Simulation summary

[r2SCANh] alpha-magnesium hydride (No. 136): formation energy = -0.27 eV per atom [experiment: formation enthalpy -75 kJ/mol (rutile)]
[DFT-HSE06] ottemannite tin sesquisulfide: calculated least direct gap = 1.32 eV
[r2SCAN+rVV10] TaI3Br (No. 8): volume = 34.8 Å³ per atom
[DFT-PBE] Eu3Pt7B2 (R-3m): volume = 17.3 Å³ per atom [experiment: volume 16.95 Å³/atom (293 K, diffraction)]